DFT results

Compound	Symmetry	Case	Theory	Remark	Result	measured
Sc6Zn6SnPb2	C2/m	-	DFT-PBEsol	-	D(E) averaged from about 0.4 eV below to about 0.4 eV above EF 0.742 states/eV per atom	-
GaBAl3O8	Cm	-	MACE-MPA-0 (machine-learned potential)	-	enthalpy of formation -2.57 eV atom⁻¹	-
FeSeO	P21/c	at 10 GPa	DFT-HSE06	-	d_max from O to its first coordination shell 2.079 Å; (V − V0)/V0 -5.731 %	-
PtCo3Al4	P4/mmm	uniaxial strain ∥ [110]: +1.5%, transverse dimensions constant	DFT (LDA)	-	D(E) averaged from about 0.2 eV below to about 0.2 eV above EF 0.351 states/eV per atom; strain energy per atom 3.019 meV per atom; applied uniaxial stress (σ > 0 for tension) 5.159 GPa	-
Mn4GeC2As	P-6m2	-	DFT-PBEsol	-	lattice parameter a 2.961 Å; c lattice constant 11.33 Å; crystallographic density Dx 7.552 g/cc; average nearest-neighbor distance ⟨dNN⟩ 2.107 Å	-
Sc2GaAlN4	I-4	-	DFT-PBEsol	-	conduction-band effective mass 1.66 m₀	-
C3H5NS2	P-1	-	DFT-r2SCAN	-	directionally averaged hole effective mass (harmonic mean) 1.423 m₀	-
Zn3BeN2O	P4/mmm	-	DFT-HSE06	without LO-TO splitting	maximum zone-center phonon frequency (no LO-TO splitting) 1309 cm-1	-
PtLi5	C2/m	-	DFT-PBEsol	-	enthalpy of formation -0.23 eV atom⁻¹	-
Sc3Cu4	I4/mmm	+1.6% biaxial strain in the (001) plane	DFT-HSE06	-	net magnetic moment μ 0.14 μB/atom	-
C8O4Te2	Pnnm	(001) in-plane biaxial strain of +3%	HSE06+D3	without LO-TO splitting	maximum zone-center phonon frequency (no LO-TO splitting) 1899 cm-1	-
Hf4TiNbN6	P3m1	shear strain of +1.8% between the [0001] and [1-100] directions	DFT-r2SCAN	-	average nearest-neighbor distance ⟨dNN⟩ 2.198 Å; minimum distance from Nb to its nearest neighbors 2.237 Å; d_max from Nb to its first coordination shell 2.273 Å	-
Fe7Ni2	P-3m1	-	PET-OMat-S (machine-learned potential)	-	C44 56.50 GPa; Poisson's ratio (Voigt–Reuss–Hill average) 0.319; aggregate compressional wave velocity VP 5.491 km s⁻¹; polycrystalline shear wave velocity 2.830 km s⁻¹; θD from elastic constants 417.8 K	-
Ga5AlN3P3	Cm	-	PET-MAD-S 1.6 (machine-learned potential)	-	volume 15.2 Å3/atom	-
Ti2Ta2Nb2C3	C2/m	-0.75% [100] uniaxial strain	DFT-PBEsol	-	D(E) averaged from about 0.2 eV below to about 0.2 eV above EF 0.459 states/eV per atom; strain energy per atom 0.331 meV per atom; applied uniaxial stress (σ > 0 for tension) -1.122 GPa	-
CdHgZn2S4	C2	-	Stillinger-Weber (force field)	-	volume 22.3 Å3/atom	-
C14H8N2Se3	Pca21	at 8 GPa	HSE06+D3	-	calculated lowest direct band-gap energy E_dir 1.767 eV; directionally averaged hole effective mass (harmonic mean) 0.972 m₀	-
CaYSe2	R-3m	+3% biaxial strain in the (0001) plane	PET-MAD-S 1.6 (machine-learned potential)	-	volume 25.6 Å3/atom	-
TaWRuNi5	Amm2	-	DFT-HSE06	-	enthalpy of formation -0.13 eV atom⁻¹	-
Sr4Ga6O12S	I-43m	(001) in-plane biaxial strain of +1.5%	DFT-PBEsol	-	volume 18.6 Å3/atom	-
Au3AgIn2	P3m1	-	optB88-vdW	-	calculated Eg 0.00 eV	-
SrCaPb2Te4	Imma	Imma site ordering, fraction of unlike pairs = 62%	DFT-PBEsol	-	volume 33.7 Å3/atom	-
Li2SiWO6	R3	-	MS2	-	volume 9.8 Å3/atom	-
HfAl8	I4/mmm	-	DFT-HSE06	-	D(E) averaged from about 0.2 eV below to about 0.2 eV above EF 0.409 states/eV per atom	-
permingeatite (Cu3SbSe4)	-	(110) in-plane biaxial strain of -2.25%	BEEF-vdW	-	calculated Eg 0.00 eV	unstrained Cu3SbSe4 (I-42m): band gap 0.3 eV (direct, approximate)
Zr4HfSiN2	P-6m2	(0001) in-plane biaxial strain of +1.2%	r2SCAN+SOC	-	volume 16.9 Å3/atom	-
Ag2CuS2	P2_1/c	16 GPa	rMS-RPBEl	-	D(E) averaged from about 0.2 eV below to about 0.2 eV above EF 0.336 states/eV per atom	-
Ni5AgIn9	P31m	(0001) in-plane biaxial strain of +2%	DFT-r2SCAN	-	volume 18.8 Å3/atom	-
iron monoboride	Cmcm	120° spin spiral	DFT-PBEsol	-	largest local spin magnetic moment μ_spin 1.069 Bohr magnetons; energy relative to the FM-initialized state 68.45 meV per Fe atom; D(E) averaged from about 0.4 eV below to about 0.4 eV above EF 0.972 states/eV per atom	FeB (Pnma): ordered moment 1.1 μB (for Fe, 4 K, magnetisation)
Ta5Nb3N6	C2/m	-	BEEF-vdW	-	calculated Eg 0.00 eV	-
La2TaPt4Si3	P-4m2	with the lattice vectors of Ca2TaPt4Si3	r2SCAN+SOC	-	D(E) averaged from about 0.2 eV below to about 0.2 eV above EF 0.606 states/eV per atom	-
Mo4Al	I4/m	-	DFT-r2SCAN	-	volume 15.4 Å3/atom	-